GdRbCs₂I₆ (R3) by DFT (PBE) -> net magnetic moment μ 0.7 μB per atom
Na2Mn2S3 (P21/m) by DFT (PBE) -> ΔE<sub>f</sub> -0.9 eV atom⁻¹
BaMn2S2 (I4/mmm) by DFT (PBE) -> maximum magnetic moment on an individual atom 2.45 μ_B, μ_0M_s 0.00 T, modulus of the electron spin polarization P(E<sub>F</sub>) 0.0 %, energy advantage of parallel spin alignment over the best alternative arrangement -135 meV per magnetic atom
FeRuSb (F-43m) by r2SCAN meta-GGA -> volume per atom 18 Å³/atom
Li2FeSiO4 (I-4) by r2SCAN+U -> crystal density 3.22 g/cm3
Cr<sub>2</sub>O<sub>5</sub>P (C2/c) by r2SCAN+U -> crystal density 4.11 g/cm3, energy relative to competing phases 45 meV/atom
Hf<sub>3</sub>GeO<sub>8</sub> (Pca2<sub>1</sub>) by HSE06 hybrid DFT -> calculated energy band gap 5.3 eV
Tc<sub>2</sub>NiO<sub>6</sub> (P4<sub>2</sub>/mnm), double counting: following, kelvin: 600 by PBEsol+DMFT at 600 K -> relative spectral weight of the magnetic ions at the poorer edge of that gap 0.0 %
Cu2OCl2 (Fddd) by r2SCAN meta-GGA -> crystal density 4.00 g/cm3 [measured: density 4080 kg/m³, or 4.08 g/cm³]
NiYBC (P4/nmm) by r2SCAN meta-GGA -> volume per atom 12 Å³/atom
AlFe<sub>3</sub>La (P4/nmm) by DFT (PBE) -> ΔE<sub>f</sub> -0.1 eV atom⁻¹
NbTaPdS<sub>6</sub> (Cm) by rev-vdW-DF2 -> ΔE<sub>f</sub> -0.9 eV atom⁻¹
Ni<sub>4</sub>Co<sub>5</sub>V<sub>3</sub> (C2/m) by r2SCAN meta-GGA -> shear modulus G 112 GPa, Young's modulus (Y) 285 GPa
As3POS5 (Cm) by r2SCAN meta-GGA -> net magnetic moment μ 0.0 μB per atom
WTaAgO<sub>6</sub> (R3) by r2SCAN meta-GGA -> bulk modulus B 140 GPa
PdCl3 (R-3c) by HSE06 hybrid DFT -> calculated minimum direct energy gap 0.57 eV
Cr<sub>4</sub>Fe<sub>9</sub>Mg<sub>3</sub>O<sub>24</sub> (R3) by r2SCAN meta-GGA -> crystal density 4.92 g/cm3, energy relative to competing phases 58 meV/atom, atomization energy per atom 5.23 eV atom⁻¹, electronic density of states at the Fermi level N(E<sub>F</sub>) 0.23 per eV per atom
ordered Sr<sub>0.5</sub>Ca<sub>0.5</sub>VO<sub>3</sub> (Fm-3m) by r2SCAN meta-GGA -> ΔE<sub>f</sub> -3.0 eV atom⁻¹
MgSnN<sub>2</sub> (magnesium tin nitride) (Pmc2<sub>1</sub>) by r2SCANh -> net magnetic moment μ 0.0 μB per atom
Ir<sub>5</sub>Ni<sub>3</sub>Na<sub>4</sub>B<sub>8</sub> (P2) by r2SCAN meta-GGA -> ΔE<sub>f</sub> -0.3 eV atom⁻¹
K2NaIrO6 (Fm-3m) by r2SCAN meta-GGA -> ΔE<sub>f</sub> -1.1 eV atom⁻¹
tetragonal sodium aluminium hydride by r2SCAN meta-GGA -> volume per atom 11 Å³/atom [measured: volume 11.92 Å³/atom (diffraction)]
VNbB<sub>8</sub> (Pmmm) by DFT (PBE) -> net magnetic moment μ 0.0 μB per atom
ordered TaTe<sub>0.5</sub>Se<sub>1.5</sub> (P3m1) by r2SCAN+rVV10 (remark: the magnetic order is undecided) -> net magnetic moment μ 0.3 μB per atom
Cs<sub>4</sub>PTe (P-3m1) by DFT (PBE) -> crystal density 3.73 g/cm3, atomization energy per atom 2.08 eV atom⁻¹, electronic density of states at the Fermi level N(E<sub>F</sub>) 0.09 per eV per atom
Ir<sub>5</sub>FeSc<sub>2</sub>B<sub>2</sub> (P4/mbm) by r2SCAN meta-GGA -> volume per atom 13 Å³/atom [measured: volume 13.30 Å³/atom (diffraction)]
GaNiF<sub>6</sub> (P-1) by r2SCAN+U -> calculated minimum direct energy gap 1.25 eV
ThCaF<sub>6</sub> (P-6) by PBE0 -> volume per atom 15 Å³/atom
NiCs<sub>2</sub>Se<sub>4</sub> (C2/m) by HSE06 hybrid DFT -> calculated minimum direct energy gap 1.88 eV
AlIr<sub>2</sub>Fe<sub>2</sub> (I4/mmm) by r2SCAN meta-GGA -> maximum magnetic moment on an individual atom 3.22 μ_B, μ_0M_s 1.29 T, modulus of the electron spin polarization P(E<sub>F</sub>) 20 %, energy advantage of parallel spin alignment over the best alternative arrangement 32 meV per magnetic atom
AgHgMnI5 (P21), transition: Néel by r2SCAN linear response, Monte Carlo -> Néel point calculated by the linear-response method 55 K
Pb<sub>3</sub>O<sub>2</sub>(SO<sub>4</sub>) (dibasic lead sulfate) (Cmcm) by r2SCAN+rVV10 -> calculated energy band gap 3.1 eV